DFT results

When Ge1 In4 O8 (C2/m, #12) is calculated with DFT-PBEsol, the formation energy is -1.55 eV/atom.

We ran DFT-PBEsol on Ga2 Hf1 Mg1 (P4/mmm, #123) and found that its formation energy is -0.37 eV/atom.

When WMo3N4 (P-3m1) is calculated with MACE-MPA-0 (machine-learned potential), the formation energy is -0.37 eV/atom.

We ran DFT-PBEsol on YZr2 (R-3m) and found that its formation energy is 0.10 eV/atom.

When Ba1 Ga1 Sr2 (P4mm, #99) is calculated with DFT-r2SCAN, the formation energy is -0.22 eV/atom.

When CaLiScIn (F-43m) is calculated with optB86b-vdW, the formation energy is -0.25 eV/atom.

When Cl6 K2 Sn1 (Fm-3m) is measured, the formation enthalpy is -1482 kJ/mol (powder, 298 K, experimental value quoted from the HSC Chemistry 8 database). When Cl6 K2 Sn1 (P-3m1, #164) is calculated with PET-MAD-S 1.6 (machine-learned potential), the formation energy is -1.70 eV/atom.

When Ca1 Sn1 Te2 (P4/mmm, #123) is calculated with SCAN, the formation energy is -1.03 eV/atom.

When As1 Na1 Zn1 (P-6m2, #187) is calculated with DFT-r2SCAN, the formation energy is -0.50 eV/atom.

We ran DFT (LDA) on Ag2 In1 Zr1 (P2/m, #10) (remark: doubtful: it includes the strain energy of another functional's geometry) and found that its formation energy is -0.13 eV/atom.

We ran vdW-DF-cx on As1 Li2 P1 Zn2 (Cm, #8) (remark: doubtful: it includes the strain energy of another functional's geometry) and found that its formation energy is -0.50 eV/atom.

When MnCoNiZn (F-43m) is calculated with r2SCAN+rVV10, the formation energy is -0.18 eV/atom.

When Ag1 Al1 As1 Au1 S4 (P1, #1) is calculated with DFT-PBEsol, the formation energy is -0.32 eV/atom.

When F1 N1 Zn2 (I41/amd, #141) is calculated with DFT-PBEsol, the formation energy is -0.78 eV/atom.

When Ga2Y2BN5 (Imm2) is calculated with MACE-MPA-0 (machine-learned potential), the formation energy is -0.58 eV/atom.

When C5 Hf1 Mo2 Si2 (P3m1, #156) is calculated with DFT-HSE06, the formation energy is 0.18 eV/atom.

When Y2Se2S (P-1) is calculated with r2SCAN+D3(BJ) (remark: doubtful: it includes the strain energy of another functional's geometry), the formation energy is -2.31 eV/atom.

When Sc4IrAu (P4/mmm) is calculated with PET-OMat-S (machine-learned potential), the formation energy is -0.58 eV/atom.

We ran PET-OMat-S (machine-learned potential) on Al3 Mo1 Ti4 (I4/mmm, #139) and found that its formation energy is -0.35 eV/atom.

When Hf1 Se2 (Pca21, #29) is calculated with DFT-PBEsol, the formation energy is -1.17 eV/atom.

When Ag5 Ni2 (C2/m, #12) is calculated with DFT-PBEsol, the formation energy is 0.18 eV/atom.

When Ag1 In1 S1 Te1 (I212121, #24) is calculated with DFT (LDA) (remark: doubtful: it includes the strain energy of another functional's geometry), the formation energy is -0.30 eV/atom.

When HfSi2Ge3N8 (C2/m) is calculated with DFT-r2SCAN (remark: doubtful), the formation energy is -0.56 eV/atom.

When Hf1 N6 Ti2 Zr3 (P-3m1, #164) is calculated with DFT-PBEsol, the formation energy is -1.88 eV/atom.